* orthorhombic Zn2PdLaCa (Imm2), -1.2% (100) biaxial strain: r2SCAN (remark: without LO-TO splitting) highest optical phonon frequency at Γ 241 1/cm
* rhombohedral Ag2CuSr3As3 (R32), -2% (10-10) biaxial strain: PBEsol (remark: without LO-TO splitting) highest optical phonon frequency at Γ 235 1/cm
* zinc-blende ZnS, -1% strain applied along the [001] axis: PBEsol+U+D3(BJ)-ATM (remark: without LO-TO splitting) highest optical phonon frequency at Γ 297 1/cm [experimental value: unstrained ZnS (F-43m): highest zone-centre phonon = 278 cm⁻¹ (at 16 K, by Raman scattering)]
* tetragonal SnCdK2S4 (I-42m), under 6 GPa pressure: PBEsol (remark: without LO-TO splitting) highest optical phonon frequency at Γ 369 1/cm
* L12 Pd3Fe, +1.5% (110) biaxial strain: SevenNet-l3i5 (machine-learned potential) (remark: without LO-TO splitting) highest optical phonon frequency at Γ 222 1/cm
* BeZnSe2 (I-42d): PBEsol (remark: without LO-TO splitting) highest optical phonon frequency at Γ 523 1/cm
* Hf2TaNbC4 (Cmmm): PBEsol (remark: without LO-TO splitting) highest optical phonon frequency at Γ 728 1/cm
* trigonal Sn2Ir2Cd (P-3m1), (0001) in-plane biaxial strain of +3%, no out-of-plane cell relaxation: PBEsol (remark: without LO-TO splitting) highest optical phonon frequency at Γ 182 1/cm
* InCu (P63/mmc): PBEsol (remark: without LO-TO splitting) highest optical phonon frequency at Γ 252 1/cm
* orthorhombic Bi2CdSr2 (Cmc2_1), at the lattice parameters of Sr2CdSb2: r2SCAN (remark: without LO-TO splitting) highest optical phonon frequency at Γ 151 1/cm
* pyrite-type SiN2: r2SCAN (remark: without LO-TO splitting) highest optical phonon frequency at Γ 1021 1/cm
* trigonal ZnHg5S2Te4 (P3m1), at the lattice parameters of Cd5ZnS2Te4: r2SCAN (remark: without LO-TO splitting) highest optical phonon frequency at Γ 299 1/cm